At the PET-OMat-S (machine-learned potential) level, Ru6AlSi (space group P4/mmm) (remark: without LO-TO splitting) shows a highest-frequency Γ mode without LO–TO splitting of 294 1/cm.

At the rigid-ion Morse (force field) level, MnO₄Zn₃ (space group Pmmm) shows a G_Hill of 100.3 GPa, a Young's modulus E in the Hill approximation of 251.2 GPa, a highest phonon frequency at q = 0 for the cell used in the calculation of 712.0 1/cm, a Poisson's ratio (Hill) of 0.252, a longitudinal sound speed in the polycrystalline material of 6.631 km s⁻¹ and a speed of sound (shear waves, polycrystal) of 3.819 km s⁻¹.

At the r²SCAN-L level, YCu3P2 (space group P-3m1) shows a volume per atom of 15.1 Å³ per atom.

At the GGA-PBEsol level, Zn2SSe (space group R3m) shows a calculated smallest direct gap of 1.415 eV.

According to r²SCAN-L, Ag₃AlF₈ (space group C222) (+2% axial strain in the [100] direction) has a N(E) within ~0.4 eV of EF of 0.515 states/eV per atom.

According to PBEsol+SOC, PdCrSe4 (space group P2/m) has a N(E) within ~0.2 eV of EF of 0.438 states/eV per atom, a largest atomic spin magnetic moment of 2.718 μ_B and a maximum absolute local orbital moment of 0.019 μ_B.

At the HSE level, HfScIr2 (space group P42/mmc) (+2.4% uniaxial strain along [100]) (remark: doubtful: the cells may differ in a second way, such as a distortion that only some of them made, so their differences needn't come from the stated change) shows a N(E) within ~0.4 eV of EF of 0.414 states/eV per atom.

According to GGA-PBEsol, CrCo5 (space group Cmmm) (on the lattice of CrRh5) has a net magnetization of 1.71 μ_B/atom.

At the OFR2 level, Ru2In3Pb (space group Pmna) shows a calculated E_gap of 0.00 eV.

According to HSE, α-AgGaO₂ (space group R3̄m) has a calculated E_gap of 2.04 eV. Measurements on AgGaO2 (R-3m) find a band gap of 2.5 eV (3-layer polytype, powder, diffuse reflectance).

At the HISS level, Co₅Cu₂Ni₃ (space group Amm2) shows a calculated E_gap of 0.00 eV.

At the r²SCAN level, Ca₂O₉SrTl₄ (space group R32) (remark: doubtful) shows a reciprocal of the direction-averaged inverse hole effective mass of 1.672 mₑ.